First-principles data

Formula & Symmetry & System & Theory & Remark & Result & measured \\
\hline
B1 LiF & - & +1% uniaxial strain along [001] & DFT (r2SCAN) & - & volume 8.2 Å³ per atom & unstrained LiF (Fm-3m): volume 8.17 Å³/atom (diffraction) \\
niobium oxide NbO$_2$ & I4$_1$/amd & - & revTPSS & doubtful: it includes the strain energy of another functional's geometry & energy of formation -2.49 eV per atom & NbO2 (I41/a): formation enthalpy -799 kJ/mol (298 K) \\
Rh-Ru-Ag compound RhRu$_2$Ag & P3m1 & - & AM05 & - & energy of formation 0.17 eV per atom & - \\
Ge1 O3 Sn1 & Amm2 & - & DFT (PBE) & - & hole mass (harmonic mean over directions) 1.753 m_e & - \\
B1 MgO & - & +3% biaxial strain in the (001) plane & GW (G0W0@PBE) & - & computed smallest direct gap 6.650 eV & unstrained MgO (rock salt, Fm-3m): band gap 7.83 eV \\
lithium silver oxide LiAg$_3$O$_2$ & R$\bar{3}$m & - & MACE-MPA-0 (machine-learned potential) & - & elastic constant C44 8.88 GPa & - \\
WNb & Cmmm & - & MACE-MPA-0 (machine-learned potential) & - & volume 17.0 Å³ per atom & - \\
InYAl2N4 & Pmm2 & - & DFT-LDA & - & mean electron mass 0.13 electron masses & - \\
gallium sulfide GaS & - & two-dimensional (2D) nanosheet, -0.5% uniaxial strain in its plane, at right angles to a shortest lattice vector & RPBE & - & computed band gap 2.41 eV & - \\
Pd-Au-Ag-In compound PdAu$_6$AgIn$_2$ & P3m1 & at 4 GPa & DFT (PBE) & - & lattice constant a 4.506 Å; lattice constant c 11.33 Å; density 13.55 g/cm³; mean distance to the nearest neighbour 2.724 Å; shortest distance from Pd to its first shell of neighbours 2.737 Å; longest distance from Pd to its first shell of neighbours 3.138 Å & - \\
lanthanum tantalum oxide LaTaO$_4$ & P$\bar{4}$m2 & - & hybrid DFT (HSE06) & - & computed smallest direct gap 3.940 eV & - \\
Zr4AgCu & C2/m & +1.5% biaxial strain in the (010) plane & DFT (r2SCAN) & - & volume 20.7 Å³ per atom & - \\
copper nickel oxide CuNi$_2$O$_3$ & C2/m & -0.8% uniaxial strain along [001] & DFT (PBEsol) & - & net moment 0.06 μB per atom & - \\
niobium titanium sulfide Nb$_3$TiS$_8$ & C2/m & - & rSCAN & doubtful: it includes the strain energy of another functional's geometry & energy of formation -1.15 eV per atom & - \\
Cs2InYBr6 & Fm-3m & - & r2SCAN+SOC & - & volume 41.5 Å³ per atom & - \\
Hf3 N8 Si3 & Pm & on the lattice of Ge3Si3N8 & DFT (PBEsol) & - & mean distance to the nearest neighbour 1.818 Å; mean distance from the Hf site to its 4 nearest neighbours 1.978 Å & - \\